monoclinic As1 Ge3 P2 (C2/m, monoclinic), substitutional indium on the germanium site (InGe) (next to 1 Ge and 3 P), 1/18 substitution by HSE06+D3(BJ) => theoretical largest gap near EF 0.705 eV, theoretical HOMO-LUMO gap 0.000 eV
hexagonal WO3 (P6/mmm, hexagonal), substitutional hafnium on the tungsten site (HfW), x_Hf = 16.7% by DSH (remark: doubtful: the moment doesn't fit the electron count, so bands are partly filled on this k-mesh) => theoretical largest gap near EF 1.168 eV, theoretical HOMO-LUMO gap 0.000 eV, net μ_spin per cell 0.998 μB, largest single-site spin moment (m_max) 0.272 μB; vs lab value: WO3 (P6/mmm): band gap 2.81 eV (nanostructure, UV-vis diffuse reflectance)